Simulation summary

## MgZn₇S₆Se₂ (#156)
PBEsol results
average electron effective mass: 0.16 m_0

## Hf₂TiRh₃Ni₂B (#38)
PBEsol results
polycrystalline P-wave velocity: 5.587 km/s
transverse wave speed cT in a polycrystalline solid: 3.016 km/s
Debye temperature ΘD from the average sound velocity: 421.6 K

## Ag₂AlGaS₃Te (#1)
WC results
heat of formation: -0.5 eV per atom

## Cs₄MoWO₄S₄ (#5)
PBEsol results
transverse wave speed cT in a polycrystalline solid: 1.157 km/s
Debye temperature ΘD from the average sound velocity: 126.5 K

## Y₂PdGe (#38)
r²SCAN results
heat of formation: -1.0 eV per atom

## BaCdO₂ (#166)
PET-OMAD-S (machine-learned potential) results
c44: 35.99 GPa
Poisson's ratio νH in the Hill approximation: 0.398
polycrystalline P-wave velocity: 4.124 km/s
transverse wave speed cT in a polycrystalline solid: 1.696 km/s
Debye temperature ΘD from the average sound velocity: 225.4 K

## Co₂Fe₃ (#12)
r²SCAN results
magnetization M: 2.4 μB per atom

## Cs₂K₂OIBr (#107)
MACE-MPA-0 (machine-learned potential) results
remark: without LO-TO splitting
highest Γ-point phonon frequency: 243 1/cm

## LiAgGa₂S₄ (#82)
r²SCAN results
atomic volume: 21 Å³ per atom

## SrMg₆Y (#123)
r2SCAN+SOC results
atomic volume: 28 Å³ per atom

## GeSi11 (P-4m2)
PET-OMat-S (machine-learned potential) results
bulk modulus: 85 GPa

## GaAsO₄ (#65)
LDA results
atomic volume: 9 Å³ per atom
measured: GaAsO4 (P3121): volume 13.63 Å³/atom (293 K, diffraction)

## Bi₂S₃ (#167), -0.8% uniaxial strain along [0001]
SevenNet-0 (machine-learned potential) results
wavenumber of the lowest-lying optical phonon at the Brillouin zone centre (negative if imaginary): 19.54 1/cm

## ScZn₂ (#189)
r2SCAN+SOC results
density of electronic states g(E) within roughly 0.2 eV on either side of the Fermi level: 0.428 states/eV per atom

## HfPt₂Au (#139)
PET-MAD-S 1.6 (machine-learned potential) results
c44: 89.94 GPa
Poisson's ratio νH in the Hill approximation: 0.313
polycrystalline P-wave velocity: 3.885 km/s
transverse wave speed cT in a polycrystalline solid: 2.028 km/s
Debye temperature ΘD from the average sound velocity: 264.2 K

## GeSi₂ (#119)
PET-OMAD-S (machine-learned potential) results
bulk modulus: 81 GPa

## Lu₂S₂Se (#71)
r2SCAN+SOC results
atomic volume: 26 Å³ per atom

## Ta9SnPb2 (C2/m)
r²SCAN results
transverse wave speed cT in a polycrystalline solid: 1.791 km/s
Debye temperature ΘD from the average sound velocity: 225.7 K

## Rh2O3(II)-type Ga₂O₃, -1% biaxial strain in the (100) plane
r2SCAN+D3(BJ)-ATM results
average high-frequency dielectric constant: 4.179
mean long-wavelength refractive index: 2.044
measured: unstrained Ga2O3 (C2/m): electronic permittivity 3.61, refractive index 1.93

## Ga₂AsSb (#8), -1.5% uniaxial strain along [100]
r2SCAN+D4 results
strain energy: 2.144 meV per atom
applied uniaxial stress (σ > 0 for tension): -1.811 GPa

## L12 Pt₃Al
r2SCAN+SOC results
density of electronic states g(E) within roughly 0.2 eV on either side of the Fermi level: 0.616 states/eV per atom
average Fermi velocity: 3.627 10⁵ m/s

## ZrNbRu₂ (#123)
HSE06 results
atomic volume: 16 Å³ per atom

## TiPdPtIn (#216)
HSE06 results
wavenumber of the lowest-lying optical phonon at the Brillouin zone centre (negative if imaginary): 61.36 1/cm

## ZnAl2SnO6 (P-3m1), +1.6% biaxial strain in the (0001) plane
vdW-DF2 results
calculated band-gap energy: 0.0 eV